{"formula": "GeSi2N4", "sg": "Cc, monoclinic", "case": "(001) plane strained biaxially by -3%", "xc": "GFN1-xTB (tight binding)", "computed smallest direct gap [eV]": 3.964}
{"formula": "RuNi", "sg": "P4/mmm, tetragonal", "xc": "revPBE", "remark": "without LO-TO splitting", "top optical phonon [cm-1]": 221}
{"formula": "spinel Ni2ZnO4", "case": "(111) plane strained biaxially by +3.6%", "xc": "DFT (PBE)", "lattice constant a [Å]": 8.401, "density [g/cm³]": 5.544, "mean distance to the nearest neighbour [Å]": 1.974, "shortest distance from O to its first shell of neighbours [Å]": 1.968, "longest distance from O to its first shell of neighbours [Å]": 2.041, "strain normal to the (111) plane [%]": -2.999}
{"formula": "PdCo3", "sg": "Imm2, orthorhombic", "case": "(010) plane strained biaxially by -3.6%", "xc": "DFT (PBEsol)", "volume [Å³/atom]": 11.0}
{"formula": "ordered Sn0.5Si0.5Se2", "sg": "C2, monoclinic", "case": "-4.5% biaxial strain parallel to (010), zero out-of-plane strain", "xc": "HSE06@PBE", "computed band gap [eV]": 1.61}
{"formula": "3C-SiC", "sg": "F-43m, cubic", "case": "+2.25% biaxial strain parallel to (110), zero out-of-plane strain", "xc": "HSE06@PBE", "computed band gap [eV]": 2.15, "measured": "unstrained SiC (cubic 3C zincblende, F-43m): band gap 2.4 eV"}
{"formula": "defect chalcopyrite ZnGa2S4", "sg": "I-4", "xc": "r2SCAN meta-GGA", "volume [Å³/atom]": 20.9}
{"formula": "NiSm2PrO6", "sg": "Cmc21, orthorhombic", "xc": "PBE+U", "energy of formation [eV/atom]": -3.10}
{"formula": "GeSb2S4", "case": "nanosheet", "xc": "DFT-LDA", "remark": "doubtful", "ionization energy [eV]": 5.31}
{"formula": "ordered ZnS0.5Se0.5", "sg": "P3m1, trigonal", "case": "(0001) plane strained biaxially by -1.5%", "xc": "HSE06@PBE", "computed band gap [eV]": 2.40}
{"formula": "Zn4PbMgS6", "sg": "R3m, rhombohedral", "xc": "DFT (PBEsol)", "hole mass (harmonic mean over directions) [m_e]": 1.490}
{"formula": "HgTe", "sg": "F-43m, cubic", "case": "[110] axis strained uniaxially by +1.6%", "xc": "MACE-MPA-0 (machine-learned potential)", "lowest optical phonon at the zone centre (negative if imaginary) [cm⁻¹]": 93.84}
{"formula": "NbP", "sg": "F-43m, cubic", "xc": "DFT (PBEsol)", "density of states within about 0.2 eV of the Fermi level [states/eV per atom]": 1.009, "energy relative to the I41md structure [meV/atom]": 1082}
{"formula": "Ni2CoWSi8", "sg": "P2/m, monoclinic", "xc": "SevenNet-l3i5 (machine-learned potential)", "bulk modulus [GPa]": 144}
{"formula": "hcp Ru", "sg": "P63/mmc", "case": "-2.4% biaxial strain in the (10-10) plane, other dimensions held", "xc": "RPBE", "density of states within about 0.2 eV of the Fermi level [states/eV per atom]": 0.764, "mean Fermi velocity [10⁵ m/s]": 7.061}
{"formula": "2H-GaSb", "case": "[11-20] axis strained uniaxially by -1.2%", "xc": "SevenNet-l3i5 (machine-learned potential)", "lowest optical phonon at the zone centre (negative if imaginary) [cm⁻¹]": 42.57}
{"formula": "IrRb2F6", "sg": "P-3m1, trigonal", "xc": "SevenNet-0 (machine-learned potential)", "energy of formation [eV/atom]": -2.19}
{"formula": "Na2O", "sg": "P63/mmc, hexagonal", "xc": "DFT (PBE)", "lattice constant a [Å]": 3.903, "lattice constant c [Å]": 6.227, "density [g/cm³]": 2.506, "mean distance to the nearest neighbour [Å]": 2.415, "shortest distance from Na to another atom [Å]": 2.253, "measured": "Na2O (Fm-3m): density 2.36 g/cm³"}
{"formula": "ReTaSe4", "sg": "P-6m2, hexagonal", "xc": "PBE+D3(BJ)", "volume [Å³/atom]": 20.3}
{"formula": "AlIn2P2As", "sg": "P-3m1, trigonal", "xc": "PET-MAD-S 1.6 (machine-learned potential)", "lowest optical phonon at the zone centre (negative if imaginary) [cm⁻¹]": 80.57}
{"formula": "WSeS", "sg": "Cm", "case": "+2% biaxial strain in the (001) plane, other dimensions held", "xc": "HSE06@PBE", "computed smallest direct gap [eV]": 1.332, "measured": "WSeS (alloy, P63/mmc): optical gap 1.77 eV (1 layer, micro-photoluminescence peak)"}
{"formula": "VWHfC2", "sg": "R3m, rhombohedral", "xc": "PET-OMat-S (machine-learned potential)", "shear modulus (Hill average) [GPa]": 129.8, "Young's modulus (Hill average) [GPa]": 328.4, "elastic constant C11 [GPa]": 418.5, "elastic constant C12 [GPa]": 112.3, "elastic constant C13 [GPa]": 151.5, "elastic constant C33 [GPa]": 429.2}
{"formula": "Ni2CoMn", "sg": "Pmmm, orthorhombic", "case": "(001) plane strained biaxially by -0.8%", "xc": "DFT (PBEsol)", "remark": "not the ground state", "lattice constant a [Å]": 2.450, "lattice constant b [Å]": 3.510, "lattice constant c [Å]": 4.962, "density [g/cm³]": 8.999, "mean distance to the nearest neighbour [Å]": 2.439, "shortest distance from Ni to its first shell of neighbours [Å]": 2.428}
{"formula": "ordered W0.25Mo0.75O3", "sg": "Pm, monoclinic", "case": "+2% biaxial strain parallel to (001), zero out-of-plane strain", "xc": "rev-vdW-DF2", "mean distance to the nearest neighbour [Å]": 1.783, "shortest distance from Mo to its first shell of neighbours [Å]": 1.681, "longest distance from Mo to its first shell of neighbours [Å]": 2.209}